Experimentally, Nb0.5Mo0.5 (alloy, bcc, Im-3m) has a Debye temperature of 380 K (calorimetric). Calculations on NbMo (C2/m) with MACE-MPA-0 (machine-learned potential) yield a G_VRH of 71.86 GPa, an aggregate Young's modulus Y (VRH) of 196.5 GPa, a polycrystalline Poisson's ratio ν (Hill average) of 0.367, a longitudinal acoustic velocity (polycrystalline average) of 6.065 km/s, a transverse acoustic velocity v_T in polycrystalline form of 2.776 km/s and a Debye characteristic temperature from elastic data of 363.6 K.
With PET-OMat-S (machine-learned potential), we obtain for MgHg5Se4Te2 (P3m1) a G_VRH of 12.95 GPa, an aggregate Young's modulus Y (VRH) of 34.91 GPa, a C11 of 58.06 GPa, a C12 of 32.74 GPa, a C13 of 25.02 GPa and a C33 of 62.80 GPa.
Calculations on MgZn5O6 (P-3m1) with rigid-ion Morse (force field) yield a G_VRH of 111.4 GPa, an aggregate Young's modulus Y (VRH) of 278.8 GPa, a C11 of 340.0 GPa, a C12 of 113.8 GPa, a C13 of 106.5 GPa and a C33 of 347.3 GPa.
With PET-MAD-S 1.6+D3(BJ) (machine-learned potential), we obtain for CuGa2AsS2 (I-4m2) a G_VRH of 35.81 GPa, an aggregate Young's modulus Y (VRH) of 92.60 GPa, a C11 of 134.5 GPa, a C12 of 31.42 GPa, a C13 of 59.33 GPa and a C33 of 102.3 GPa.
Calculations on marcasite iron ditelluride (Pnnm) (external pressure of 3 GPa) with PET-OMAD-S (machine-learned potential) yield a G_VRH of 70.70 GPa, an aggregate Young's modulus Y (VRH) of 176.5 GPa, a polycrystalline Poisson's ratio ν (Hill average) of 0.248, a longitudinal acoustic velocity (polycrystalline average) of 4.957 km/s, a transverse acoustic velocity v_T in polycrystalline form of 2.869 km/s and a Debye characteristic temperature from elastic data of 349.0 K.
Calculations on Cd4Zn2SeS3Te2 (C2) with PET-OMAD-S+D3(BJ) (machine-learned potential) yield a G_VRH of 7.02 GPa, an aggregate Young's modulus Y (VRH) of 20.27 GPa, a largest normal-mode wavenumber at the simulation cell's Brillouin-zone center of 302.5 cm⁻¹, an enthalpy of mixing ΔH_mix from the I-4m2 end members Cd2ZnS2Te and Cd2ZnSe2Te of 1.282 meV/atom, a polycrystalline Poisson's ratio ν (Hill average) of 0.444 and a longitudinal acoustic velocity (polycrystalline average) of 3.544 km/s.
Calculations on Mg4SnSiO8 (I-4) with rigid-ion Morse (force field) yield a G_VRH of 25.66 GPa, an aggregate Young's modulus Y (VRH) of 70.85 GPa, a C11 of 109.8 GPa, a C12 of 80.31 GPa, a C13 of 103.5 GPa and a C33 of 146.2 GPa.
With PBEsol, we obtain for In2GaBSbP3 (Pmm2) a G_VRH of 41.00 GPa, an aggregate Young's modulus Y (VRH) of 104.0 GPa, a largest normal-mode wavenumber at the simulation cell's Brillouin-zone center of 587.2 cm⁻¹, an enthalpy of mixing ΔH_mix from the Pmm2 end members In2GaBSb4 and In2GaBP4 of 2.124 meV/atom, a polycrystalline Poisson's ratio ν (Hill average) of 0.268 and a Vickers hardness (empirical model) of 6.191 GPa.
With PET-MAD-S 1.6 (machine-learned potential), we obtain for Ti2MoGeSi5 (C2) a G_VRH of 130.0 GPa, an aggregate Young's modulus Y (VRH) of 303.6 GPa, a polycrystalline Poisson's ratio ν (Hill average) of 0.168, a longitudinal acoustic velocity (polycrystalline average) of 7.778 km/s, a transverse acoustic velocity v_T in polycrystalline form of 4.915 km/s and a Debye characteristic temperature from elastic data of 670.0 K.
Calculations on Rb2NaMgF6 (Fm-3m) with PBEsol yield a G_VRH of 19.41 GPa, an aggregate Young's modulus Y (VRH) of 50.10 GPa, a C11 of 75.96 GPa, a C12 of 21.72 GPa, a C44 of 15.48 GPa and a polycrystalline Poisson's ratio ν (Hill average) of 0.290.
Calculations on Ag2CdSiSTe3 (Cm) with rev-vdW-DF2 yield a G_VRH of 11.96 GPa, an aggregate Young's modulus Y (VRH) of 32.48 GPa, a polycrystalline Poisson's ratio ν (Hill average) of 0.358, a longitudinal acoustic velocity (polycrystalline average) of 3.166 km/s and a transverse acoustic velocity v_T in polycrystalline form of 1.488 km/s.
Calculations on ordered Ga0.4Al0.6P (Imm2) with PBEsol yield a G_VRH of 48.42 GPa, an aggregate Young's modulus Y (VRH) of 122.3 GPa, a polycrystalline Poisson's ratio ν (Hill average) of 0.263, a Vickers hardness (empirical model) of 7.312 GPa and a longitudinal acoustic velocity (polycrystalline average) of 7.009 km/s.
With PET-OMAD-S (machine-learned potential), we obtain for ordered Mg0.5Zn1.5Pd (P6/mmm) a G_VRH of 41.90 GPa, an aggregate Young's modulus Y (VRH) of 111.4 GPa, a C11 of 142.9 GPa, a C12 of 80.17 GPa, a C13 of 79.23 GPa and a C33 of 238.0 GPa.
Calculations on TiNbMoAl5 (P4/mmm) with PET-OMat-S (machine-learned potential) yield a G_VRH of 57.89 GPa, an aggregate Young's modulus Y (VRH) of 149.9 GPa, a C11 of 168.4 GPa, a C12 of 132.6 GPa, a C13 of 79.11 GPa and a C33 of 181.8 GPa.
With PBEsol, we obtain for Ru2HfSi (P4/mmm) a G_VRH of 120.1 GPa, an aggregate Young's modulus Y (VRH) of 309.9 GPa, a largest normal-mode wavenumber at the simulation cell's Brillouin-zone center of 278.5 cm⁻¹, a polycrystalline Poisson's ratio ν (Hill average) of 0.290, a longitudinal acoustic velocity (polycrystalline average) of 5.854 km/s and a transverse acoustic velocity v_T in polycrystalline form of 3.182 km/s.
With PET-MAD-S 1.6 (machine-learned potential), we obtain for InGa2AlSb4 (R3m) a G_VRH of 25.34 GPa, an aggregate Young's modulus Y (VRH) of 64.38 GPa, a C11 of 84.18 GPa, a C12 of 29.46 GPa, a C13 of 24.98 GPa and a C33 of 93.67 GPa.
With PET-OMAD-S (machine-learned potential), we obtain for Ga4S4TeSe (Imm2) a G_VRH of 21.11 GPa, an aggregate Young's modulus Y (VRH) of 50.25 GPa, a polycrystalline Poisson's ratio ν (Hill average) of 0.190, a longitudinal acoustic velocity (polycrystalline average) of 3.666 km/s, a transverse acoustic velocity v_T in polycrystalline form of 2.267 km/s and a Debye characteristic temperature from elastic data of 255.2 K.
As measured, HfZrB4 (alloy, P6/mmm) has a Young's modulus of 528.2 GPa (98% dense, micro-indentation). With PET-MAD-S 1.6 (machine-learned potential), we obtain for HfZrB4 (Pmma) (2 + 2 superlattice) a G_VRH of 202.8 GPa, an aggregate Young's modulus Y (VRH) of 450.6 GPa, a polycrystalline Poisson's ratio ν (Hill average) of 0.111, a longitudinal acoustic velocity (polycrystalline average) of 7.328 km/s, a transverse acoustic velocity v_T in polycrystalline form of 4.847 km/s and a Debye characteristic temperature from elastic data of 732.1 K.
With PET-MAD-S 1.6 (machine-learned potential), we obtain for AgPt3Cu2Al2 (Fmmm) a G_VRH of 65.97 GPa, an aggregate Young's modulus Y (VRH) of 175.0 GPa, a largest normal-mode wavenumber at the simulation cell's Brillouin-zone center of 282.2 cm⁻¹, a polycrystalline Poisson's ratio ν (Hill average) of 0.326, a longitudinal acoustic velocity (polycrystalline average) of 4.462 km/s and a transverse acoustic velocity v_T in polycrystalline form of 2.265 km/s.
Calculations on Ca2Hf3O8 (C2/m) with PBEsol yield a G_VRH of 53.21 GPa, an aggregate Young's modulus Y (VRH) of 139.5 GPa, a polycrystalline Poisson's ratio ν (Hill average) of 0.311, a longitudinal acoustic velocity (polycrystalline average) of 5.328 km/s and a transverse acoustic velocity v_T in polycrystalline form of 2.791 km/s.
Calculations on AuIrO2 (P6_3/mmc) with LDA yield a G_VRH of 41.51 GPa, an aggregate Young's modulus Y (VRH) of 117.2 GPa, a C11 of 294.8 GPa, a C12 of 161.9 GPa and a C13 of 187.9 GPa.
With PBEsol, we obtain for gallium tantalate (F-43m) a G_VRH of 17.97 GPa, an aggregate Young's modulus Y (VRH) of 50.70 GPa, a C11 of 109.5 GPa, a C12 of 86.92 GPa and a C44 of 24.55 GPa.
With PBEsol, we obtain for B3N2P (I-4m2) a G_VRH of 252.7 GPa, an aggregate Young's modulus Y (VRH) of 579.8 GPa, a C11 of 611.5 GPa, a C12 of 52.22 GPa and a C13 of 143.3 GPa.
With LDA, we obtain for ZnAlBTe4 (I-4) a G_VRH of 23.81 GPa, an aggregate Young's modulus Y (VRH) of 60.81 GPa, a C11 of 69.47 GPa, a C12 of 21.79 GPa and a C13 of 40.82 GPa.
Calculations on BaSrZrPdO6 (F-43m) with PBEsol yield a G_VRH of 94.61 GPa, an aggregate Young's modulus Y (VRH) of 239.3 GPa, a largest normal-mode wavenumber at the simulation cell's Brillouin-zone center of 784.7 cm⁻¹, a polycrystalline Poisson's ratio ν (Hill average) of 0.265, a longitudinal acoustic velocity (polycrystalline average) of 6.719 km/s and a transverse acoustic velocity v_T in polycrystalline form of 3.800 km/s.
With MACE-MPA-0 (machine-learned potential), we obtain for Hf3TiMo2Pt2 (I4mm) a G_VRH of 56.24 GPa, an aggregate Young's modulus Y (VRH) of 151.3 GPa, a largest normal-mode wavenumber at the simulation cell's Brillouin-zone center of 190.9 cm⁻¹, an enthalpy of mixing ΔH_mix from the P4/mmm end members Hf2MoPt and Ti2MoPt of 16.19 meV/atom, a polycrystalline Poisson's ratio ν (Hill average) of 0.345 and a longitudinal acoustic velocity (polycrystalline average) of 4.165 km/s.
With MACE-MPA-0 (machine-learned potential), we obtain for LiHfPtAl (F-43m) a G_VRH of 82.75 GPa, an aggregate Young's modulus Y (VRH) of 212.6 GPa, a C11 of 228.2 GPa, a C12 of 132.6 GPa, a C44 of 119.5 GPa and a polycrystalline Poisson's ratio ν (Hill average) of 0.285.
With PET-OMat-S (machine-learned potential), we obtain for Mg2Mn2S3Se (R3m) (remark: not the ground state) a G_VRH of 17.85 GPa, an aggregate Young's modulus Y (VRH) of 48.30 GPa, a C11 of 85.17 GPa, a C12 of 44.43 GPa, a C13 of 36.64 GPa and a C33 of 87.09 GPa.
Calculations on Sr2CuGa (R3m) with MACE-MPA-0 (machine-learned potential) yield a G_VRH of 9.71 GPa, an aggregate Young's modulus Y (VRH) of 24.86 GPa, a C11 of 39.74 GPa, a C12 of 13.17 GPa, a C13 of 10.54 GPa and a C33 of 25.77 GPa.
Calculations on Sr6SiGeO2 (Imm2) with PBEsol yield a G_VRH of 24.65 GPa, an aggregate Young's modulus Y (VRH) of 63.58 GPa, a largest normal-mode wavenumber at the simulation cell's Brillouin-zone center of 344.7 cm⁻¹, an enthalpy of mixing ΔH_mix from the Imma end members Sr3SiO and Sr3GeO of 0.061 meV/atom, a polycrystalline Poisson's ratio ν (Hill average) of 0.290 and a longitudinal acoustic velocity (polycrystalline average) of 4.357 km/s.
Calculations on Hf3NbCN3 (Pmm2) with PET-OMAD-S (machine-learned potential) yield a G_VRH of 159.0 GPa, an aggregate Young's modulus Y (VRH) of 397.6 GPa, a polycrystalline Poisson's ratio ν (Hill average) of 0.250, a longitudinal acoustic velocity (polycrystalline average) of 6.185 km/s, a transverse acoustic velocity v_T in polycrystalline form of 3.571 km/s and a Debye characteristic temperature from elastic data of 525.1 K.
With PET-OMAD-S (machine-learned potential), we obtain for Y2SnS (R-3m) a G_VRH of 27.84 GPa, an aggregate Young's modulus Y (VRH) of 74.39 GPa, a C11 of 104.0 GPa, a C12 of 44.80 GPa, a C13 of 69.61 GPa and a C33 of 120.0 GPa.